First-principles data

With PET-OMat-S (machine-learned potential), we obtain for half-Heusler GePdZr (remark: doubtful) a mean lattice thermal conductivity at 300 K of 15.02 W/(m K) and a mean lattice thermal conductivity at 300 K with a single isotope of each element of 16.00 W/(m K).
With PET-OMat-S (machine-learned potential), we obtain for cubic AlBaNbO6Sr (F-43m, #216) a mean lattice thermal conductivity at 300 K of 5.120 W/(m K) and a mean lattice thermal conductivity at 300 K with a single isotope of each element of 5.130 W/(m K).
Calculations on zinc-blende InSb (F-43m, #216) with DFT-PBEsol yield a mean lattice thermal conductivity at 300 K of 13.91 W/(m K) and a mean lattice thermal conductivity at 300 K with a single isotope of each element of 14.00 W/(m K). As measured, InSb (F-43m) has a thermal conductivity of 18 W/(m K) (1e+17 carriers per cm³, 273 K, n-type).
Calculations on trigonal CdMgSSe (P3m1, #156) (at a pressure of 6 GPa) with PET-OMAD-S (machine-learned potential) yield a mean lattice thermal conductivity at 300 K of 1.992 W/(m K), a lattice thermal conductivity across the c axis at 300 K of 2.151 W/(m K), a lattice thermal conductivity along the c axis at 300 K of 1.676 W/(m K) and a mean lattice thermal conductivity at 300 K with a single isotope of each element of 2.006 W/(m K).
With PET-OMAD-S+D3(BJ) (machine-learned potential), we obtain for zinc-blende CdSe a mean lattice thermal conductivity at 300 K of 7.110 W/(m K) and a mean lattice thermal conductivity at 300 K with a single isotope of each element of 7.335 W/(m K). Measurements on CdSe (P63mc) find a thermal conductivity of 9 W/(m K) (295 K).
With PET-MAD-S 1.6+D3(BJ) (machine-learned potential), we obtain for trigonal Mg2SeTe (P3m1, #156) a mean lattice thermal conductivity at 300 K of 11.17 W/(m K), a lattice thermal conductivity across the c axis at 300 K of 11.72 W/(m K), a lattice thermal conductivity along the c axis at 300 K of 10.05 W/(m K) and a mean lattice thermal conductivity at 300 K with a single isotope of each element of 11.81 W/(m K).
Calculations on wurtzite BeO (+5.4% [0001]/[1-100] shear strain) with PET-OMAD-S (machine-learned potential) yield a mean lattice thermal conductivity at 300 K of 313.5 W/(m K), a lattice thermal conductivity across the c axis at 300 K of 316.8 W/(m K), a lattice thermal conductivity along the c axis at 300 K of 306.9 W/(m K) and a mean lattice thermal conductivity at 300 K with a single isotope of each element of 319.4 W/(m K). When unstrained BeO (P63mc) is measured, the thermal conductivity is 370 W/(m K) (300 K). When unstrained BeO (bromellite, P63mc) is measured, the thermal conductivity is 370 W/(m K) (in the basal plane). When unstrained BeO (wurtzite, P63mc) is measured, the thermal conductivity is 250 W/(m K) (ceramic).
With PET-OMAD-S (machine-learned potential), we obtain for GaP (P42/mnm) a mean lattice thermal conductivity at 300 K of 41.40 W/(m K), a lattice thermal conductivity across the c axis at 300 K of 37.10 W/(m K), a lattice thermal conductivity along the c axis at 300 K of 50.01 W/(m K) and a mean lattice thermal conductivity at 300 K with a single isotope of each element of 42.95 W/(m K). Experiment gives GaP (F-43m) a thermal conductivity of 110 W/(m K) (298 K, undoped), a thermal conductivity of 1.09 W/(cm K) (290 K, transient method) and a thermal conductivity of 100 W/(m K) (300 K).
Calculations on orthorhombic Ag2Se2SnTe (Cmc21, #36) with DFT-r2SCAN (remark: doubtful) yield a mean lattice thermal conductivity at 300 K of 0.468 W/(m K) and a mean lattice thermal conductivity at 300 K with a single isotope of each element of 0.469 W/(m K).
Calculations on tetragonal GeSi7 (I-42m, #121) with PET-OMat-S (machine-learned potential) yield a mean lattice thermal conductivity at 300 K of 54.17 W/(m K), a lattice thermal conductivity across the c axis at 300 K of 55.98 W/(m K), a lattice thermal conductivity along the c axis at 300 K of 50.55 W/(m K) and a mean lattice thermal conductivity at 300 K with a single isotope of each element of 59.33 W/(m K).
With PET-OMat-S (machine-learned potential), we obtain for Li2PdO2 (Immm) a mean lattice thermal conductivity at 300 K of 15.92 W/(m K) and a mean lattice thermal conductivity at 300 K with a single isotope of each element of 16.43 W/(m K).
Calculations on γ-N5P3 (Imm2, #44) (at a pressure of 4 GPa) with PET-OMat-S (machine-learned potential) yield a mean lattice thermal conductivity at 300 K of 80.12 W/(m K) and a mean lattice thermal conductivity at 300 K with a single isotope of each element of 80.29 W/(m K).
With DFT-PBEsol, we obtain for SrCdO2 (R-3m) (remark: doubtful) a mean lattice thermal conductivity at 300 K of 5.078 W/(m K), a lattice thermal conductivity across the c axis at 300 K of 5.428 W/(m K), a lattice thermal conductivity along the c axis at 300 K of 4.377 W/(m K) and a mean lattice thermal conductivity at 300 K with a single isotope of each element of 5.119 W/(m K).
Calculations on orthorhombic PbSn (Pmna, #53) with DFT-r2SCAN (remark: doubtful; metallic, and in good metals electrons carry most of the heat; the lattice part leaves out scattering by electrons, so may be too high) yield a mean lattice thermal conductivity at 300 K of 1.175 W/(m K) and a mean lattice thermal conductivity at 300 K with a single isotope of each element of 1.181 W/(m K).
With PET-MAD-S 1.6 (machine-learned potential), we obtain for trigonal AlBGaP3 (P3m1, #156) (at a pressure of 8 GPa) a mean lattice thermal conductivity at 300 K of 55.18 W/(m K), a lattice thermal conductivity across the c axis at 300 K of 62.71 W/(m K), a lattice thermal conductivity along the c axis at 300 K of 40.13 W/(m K) and a mean lattice thermal conductivity at 300 K with a single isotope of each element of 57.72 W/(m K).
Calculations on cubic Cu2O (Pn-3m, #224) (biaxially strained by +3% in the (111) plane) with PET-MAD-S 1.6 (machine-learned potential) yield a mean lattice thermal conductivity at 300 K of 4.345 W/(m K), a lattice thermal conductivity across the c axis at 300 K of 4.973 W/(m K), a lattice thermal conductivity along the c axis at 300 K of 3.090 W/(m K) and a mean lattice thermal conductivity at 300 K with a single isotope of each element of 4.407 W/(m K). As measured, unstrained Cu2O (Pn-3m) has a thermal conductivity of 0.0544 W/(cm K) (296.6 K, 99.9% pure, crystals with polycrystalline interface) and a thermal conductivity of 0.0558 W/(cm K) (299.6 K, 99.96% pure, large single crystal). As measured, unstrained Cu2O (cuprite, Pn-3m) has a thermal conductivity of 5.58 W/(m K) (299 K).
Calculations on rhombohedral NaO2Rh (R3m, #160) with PET-OMat-S (machine-learned potential) yield a mean lattice thermal conductivity at 300 K of 22.26 W/(m K), a lattice thermal conductivity across the c axis at 300 K of 30.09 W/(m K), a lattice thermal conductivity along the c axis at 300 K of 6.608 W/(m K) and a mean lattice thermal conductivity at 300 K with a single isotope of each element of 22.28 W/(m K).
With PET-OMAD-S (machine-learned potential), we obtain for orthorhombic AlB2N3 (Imm2, #44) a mean lattice thermal conductivity at 300 K of 131.4 W/(m K) and a mean lattice thermal conductivity at 300 K with a single isotope of each element of 138.7 W/(m K).
With DFT-r2SCAN, we obtain for BeZnTe2 (P3m1) (-0.75% biaxial strain in the (0001) plane) a mean lattice thermal conductivity at 300 K of 21.67 W/(m K), a lattice thermal conductivity across the c axis at 300 K of 23.71 W/(m K), a lattice thermal conductivity along the c axis at 300 K of 17.60 W/(m K) and a mean lattice thermal conductivity at 300 K with a single isotope of each element of 23.93 W/(m K).
With DFT-PBEsol, we obtain for Cd2HgSeTe2 (Imm2) (remark: doubtful: two programs disagree under PBEsol) a mean lattice thermal conductivity at 300 K of 1.533 W/(m K) and a mean lattice thermal conductivity at 300 K with a single isotope of each element of 1.540 W/(m K).
With PET-OMAD-S (machine-learned potential), we obtain for tetragonal NOP (P-4, #81) a mean lattice thermal conductivity at 300 K of 29.87 W/(m K), a lattice thermal conductivity across the c axis at 300 K of 34.02 W/(m K), a lattice thermal conductivity along the c axis at 300 K of 21.55 W/(m K) and a mean lattice thermal conductivity at 300 K with a single isotope of each element of 29.89 W/(m K).
Calculations on rhombohedral Al4GaN5 (R3m, #160) (at a pressure of 8 GPa) with PET-OMat-S (machine-learned potential) yield a mean lattice thermal conductivity at 300 K of 150.2 W/(m K), a lattice thermal conductivity across the c axis at 300 K of 190.3 W/(m K) and a mean lattice thermal conductivity at 300 K with a single isotope of each element of 156.1 W/(m K).
With PET-OMAD-S (machine-learned potential), we obtain for zinc-blende CdS (F-43m, #216) a mean lattice thermal conductivity at 300 K of 16.77 W/(m K) and a mean lattice thermal conductivity at 300 K with a single isotope of each element of 17.68 W/(m K). Measurements on CdS (P63mc) find a thermal conductivity of 20 W/(m K) (283 K, handbook value).
With PET-OMat-S (machine-learned potential), we obtain for 2H-CuO2Y (P63/mmc, #194) (biaxially strained by -1.6% in the (10-10) plane) a mean lattice thermal conductivity at 300 K of 14.60 W/(m K), a lattice thermal conductivity across the c axis at 300 K of 13.83 W/(m K), a lattice thermal conductivity along the c axis at 300 K of 16.13 W/(m K) and a mean lattice thermal conductivity at 300 K with a single isotope of each element of 14.73 W/(m K).
With PET-OMAD-S (machine-learned potential), we obtain for orthorhombic GaN5Sc4 (Immm, #71) (remark: doubtful) a mean lattice thermal conductivity at 300 K of 7.024 W/(m K) and a mean lattice thermal conductivity at 300 K with a single isotope of each element of 7.035 W/(m K).
With PET-OMat-S (machine-learned potential), we obtain for monoclinic LaSe2 (P21/c, #14) a mean lattice thermal conductivity at 300 K of 1.954 W/(m K) and a mean lattice thermal conductivity at 300 K with a single isotope of each element of 1.978 W/(m K).
Calculations on tetragonal Bi2CsMg2Na (P4mm, #99) with DFT-r2SCAN yield a mean lattice thermal conductivity at 300 K of 1.699 W/(m K), a lattice thermal conductivity across the c axis at 300 K of 2.338 W/(m K), a lattice thermal conductivity along the c axis at 300 K of 0.420 W/(m K) and a mean lattice thermal conductivity at 300 K with a single isotope of each element of 1.709 W/(m K).
With DFT-r2SCAN, we obtain for cubic HgTe (F-43m, #216) a mean lattice thermal conductivity at 300 K of 1.256 W/(m K) and a mean lattice thermal conductivity at 300 K with a single isotope of each element of 1.259 W/(m K). Experiment gives it a thermal conductivity of 2 W/(m K) (sphalerite, 300 K).
Calculations on cubic Mg3Te4Zn (P-43m, #215) with DFT-r2SCAN yield a mean lattice thermal conductivity at 300 K of 11.95 W/(m K) and a mean lattice thermal conductivity at 300 K with a single isotope of each element of 12.48 W/(m K).
With PET-MAD-S 1.6 (machine-learned potential), we obtain for rhombohedral Mg4O5Zn (R-3m, #166) (at a pressure of 6 GPa) a mean lattice thermal conductivity at 300 K of 18.59 W/(m K), a lattice thermal conductivity across the c axis at 300 K of 22.44 W/(m K), a lattice thermal conductivity along the c axis at 300 K of 10.89 W/(m K) and a mean lattice thermal conductivity at 300 K with a single isotope of each element of 19.96 W/(m K).
Calculations on rosiaite-type O6Sb2Sr with DFT-PBEsol yield a mean lattice thermal conductivity at 300 K of 8.746 W/(m K), a lattice thermal conductivity across the c axis at 300 K of 10.98 W/(m K), a lattice thermal conductivity along the c axis at 300 K of 4.270 W/(m K) and a mean lattice thermal conductivity at 300 K with a single isotope of each element of 8.793 W/(m K).
With PET-MAD-S 1.6 (machine-learned potential), we obtain for calcite CCaO3 (R-3c, #167) a mean lattice thermal conductivity at 300 K of 3.491 W/(m K), a lattice thermal conductivity across the c axis at 300 K of 3.282 W/(m K), a lattice thermal conductivity along the c axis at 300 K of 3.909 W/(m K) and a mean lattice thermal conductivity at 300 K with a single isotope of each element of 3.508 W/(m K). Measurements on CCaO3 (R-3c) find a thermal conductivity of 4.64 W/(m K) (calcite), a thermal conductivity of 4.6 W/(m K) (calcite, single crystal, in the basal plane, 273 K) and a thermal conductivity of 3.4 W/(m K) (calcite, single crystal, along c, 323 K).